First-principles data

Compound & Symmetry & Case & lab value & Functional & Remark & Result \\
\hline
Lu$_{3}$Ag$_{2}$Al & P-3m1, No. 164 & - & - & DFT-PBEsol & - & lowest zone-centre optic mode frequency (negative when imaginary) 50.89 cm^-1; 300 K lattice-scattering resistivity in the basal plane 38.09 μΩ·cm; c-axis resistivity due to electron-phonon scattering at 300 K 56.20 μΩ·cm; electron-phonon coupling constant λ 0.440; electronic mean free path ℓ at 300 K 4.414 nm \\
L12 Ni3Sn & Pm-3m & - & - & DFT-HSE06 & - & average DOS within approximately ±0.2 eV of the Fermi level 0.427 states/eV per atom; average v$_{F}$ 2.331 10⁵ m/s \\
Pt$_{2}$Cu & C2/c, No. 15 & in the unit cell of Al$_{2}$Cu & - & r2SCAN+SOC & - & computed electronic band gap 0.00 eV \\
CsGaSe$_{2}$ & C2/c, No. 15 & - & - & DFT-PBEsol & - & volume per atom 33.3 Å³/atom \\
V$_{3}$Au & Cmmm, No. 65 & - & - & DFT-r2SCAN & - & electron-phonon coupling constant λ 1.244; electronic mean free path ℓ at 300 K 2.318 nm \\
LaAuZn$_{2}$Sn & I4mm, No. 107 & - & - & DFT-HSE06 & - & computed electronic band gap 0.00 eV \\
Ta$_{5}$Mo & P-3m1, No. 164 & - & - & DFT-PBEsol & - & average DOS within approximately ±0.2 eV of the Fermi level 1.113 states/eV per atom; Voigt–Reuss–Hill shear modulus 70.27 GPa; polycrystalline Young's modulus (Hill) 190.3 GPa; elastic modulus C$_{11}$ 307.2 GPa; elastic modulus C$_{12}$ 174.0 GPa; elastic modulus C$_{13}$ 172.9 GPa \\
LiAlS2 & R-3m & - & - & DFT-HSE06 & - & computed electronic band gap 3.50 eV \\
Ti$_{2}$Ni$_{3}$ & C2/m, No. 12 & - & - & r2SCAN+rVV10 & - & enthalpy of formation -0.35 eV per atom \\
Zr$_{3}$TiN & Pm-3m, No. 221 & - & - & DFT (LDA) & - & enthalpy of formation -0.88 eV per atom \\
Hf$_{2}$PdN & P6$_{3}$/mmc, No. 194 & - & - & PBEsol+DMFT & - & max. long-lived d moment (PM state) 0.026 μ_B; maximum short-time (τ = 0) d-shell moment 0.801 μ_B; quasiparticle mass enhancement factor m*/m$_{b}$ 1.008 \\
Cu$_{2}$GeSSe$_{2}$ & Cmc2$_{1}$, No. 36 & - & - & PET-OMat-S (machine-learned potential) & without LO-TO splitting & maximum zone-center phonon frequency (no LO-TO splitting) 300 cm^-1 \\
delafossite AgAlO$_{2}$ & R-3m, No. 166 & ε$_{biax}$ = +2.4% in the (10-10) plane & unstrained AgAlO2 (P63/mmc): volume = 11.09 Å³/atom (diffraction) & DFT (LDA) & - & volume per atom 11.0 Å³/atom \\
In4P2AsSb & P3m1 & at 2 GPa & - & DFT-HSE06 & - & computed electronic band gap 0.00 eV \\
PtAl$_{4}$Sn & P4/mmm, No. 123 & - & - & DFT-HSE06 & - & average DOS within approximately ±0.2 eV of the Fermi level 0.201 states/eV per atom; Voigt–Reuss–Hill shear modulus 39.59 GPa; polycrystalline Young's modulus (Hill) 104.0 GPa; elastic modulus C$_{11}$ 172.9 GPa; elastic modulus C$_{12}$ 47.28 GPa; elastic modulus C$_{13}$ 64.31 GPa \\
Ti$_{2}$CN & Pnnm, No. 58 & - & - & PET-MAD-S 1.6 (machine-learned potential) & - & volume per atom 9.9 Å³/atom \\
HfF4 & Fdd2 & - & - & DFT-PBEsol & - & low-frequency dielectric constant 8.5 \\
CsKPdICl$_{3}$ & Pm, No. 6 & - & - & HISS & - & compression modulus 11 GPa \\
ordered Hf$_{0.5}$Ti$_{0.5}$SeTe & Pm, No. 6 & ε$_{biax}$ = +1.5% in the (100) plane & - & r2SCAN+D3(BJ) & - & unit-cell edge length a 6.404 angstrom; unit-cell edge length b 3.813 angstrom; unit-cell parameter c 6.604 angstrom; ρ$_{calc}$ 6.585 g/cm^3; mean NN distance 2.665 angstrom; minimum first-shell distance around Te 2.803 angstrom \\
beta-V$_{2}$N & P-31m, No. 162 & - & - & N12 & - & average DOS within approximately ±0.4 eV of the Fermi level 0.644 states/eV per atom \\
SrCa$_{2}$TeSe$_{2}$ & Cm, No. 8 & - & - & DFT-PBEsol & doubtful: it relaxed to a cell whose proportions differ from the given one's by over 8% & longitudinal wave speed c$_{L}$ in a polycrystal 4.371 km/s; polycrystalline transverse sound velocity 2.569 km/s; Debye temperature Θ$_{D}$ from the average sound velocity 276.9 K \\
RhAl$_{3}$ & Cmcm, No. 63 & - & - & DFT-r2SCAN & - & electron-phonon resistivity at 300 K 12.4 μΩ·cm \\
RbKPtC$_{2}$ & P3m1, No. 156 & - & - & DFT-r2SCAN & - & volume per atom 25.1 Å³/atom \\
LaYGaSn & Amm2 & - & - & MACE-MPA-0 (machine-learned potential) & - & Voigt–Reuss–Hill shear modulus 32.38 GPa; polycrystalline Young's modulus (Hill) 80.43 GPa; Poisson's ratio (Hill) 0.242; longitudinal wave speed c$_{L}$ in a polycrystal 3.928 km/s; polycrystalline transverse sound velocity 2.292 km/s; Debye temperature Θ$_{D}$ from the average sound velocity 249.1 K \\